C8H6ClN3O (P-1): calculated and measured properties

Volume
- measured: 10.88 Å³/atom (296 K, diffraction)
- calculated, r2SCAN+rVV10: 10.18 Å³/atom